Calculated properties

Compound, Space group, System, Functional, Cell volume per atom [Å3/atom], experiment
PtNiSi2, Pmn21, under 12 GPa pressure, PBEsol, 12.7, -
Ca2Sc2CAs2, P-6m2, -, RPBE, 24.1, -
Ni4InGa, P-6m2, -, LDA, 12.0, -
Sr2HfZrO6, C2/m, -, r2SCAN, 13.8, -
LuAuH2F2, R3m, -, PBE+D3(BJ), 14.6, -
Hf2Ti2CN3, Pmm2, (010) in-plane biaxial strain of +1.5%, PBE, 11.2, -
Zr2TiSnS8, P2/m, +0.75% [100] uniaxial strain, PBE+D3(BJ), 21.2, -
Pb3HfNb2O9, Cmmm, +3% uniaxial strain along [010], SevenNet-0 (machine-learned potential), 14.2, -
W2MoSe9, Cmmm, -, PBEsol, 31.8, -
2H-Ag, -, -, MACE-MPA-0 (machine-learned potential), 18.0, volume 17.81 Å³/atom (diffraction)
SrPbSn2O6, I-42m, -, r2SCAN, 13.4, -
ordered Si0.125Ge0.875, Cm, (010) in-plane biaxial strain of -1%, PET-OMAD-S (machine-learned potential), 22.1, -
LuRe6Sn6, P6/mmm, (0001) in-plane biaxial strain of -2.4%, PBEsol, 17.9, -
Rb3TiF7, P4/mbm, -, SevenNet-l3i5 (machine-learned potential), 18.9, volume 18.28 Å³/atom (diffraction)
ordered Mg0.5Zn0.5O, C2/m, +1% [010] uniaxial strain, r2SCAN, 9.6, -
moissanite-6H (SiC), -, P63mc configuration 2 prior to optimization, r2SCAN, 10.3, "volume 10.36 Å³/atom (6-layer polytype, diffraction)"